Formula & Symmetry & System & Method & Calculated band gap [eV] & experimental value \\
\hline
rock-salt CsBr & Fm-3m & -4.5% biaxial strain in the (001) plane & GW (G0W0@LDA) & 6.61 & unstrained CsBr (Pm-3m): band gap 7.3 eV \\
wurtzite BN & - & +2.4% equibiaxial strain in (0001), other strain components zero & HSE06 hybrid DFT & 6.79 & unstrained BN (hexagonal, P63/mmc): band gap 5.95 eV (single crystal, direct) \\
ScTaNi2Ga2 & Pmc21 & on the lattice of ScTaPt2Ga2 & r2SCAN+rVV10 & 0.00 & - \\
HfZrCN & No. 10 & -1.5% strain along [001], no Poisson relaxation & optB86b-vdW & 0.00 & - \\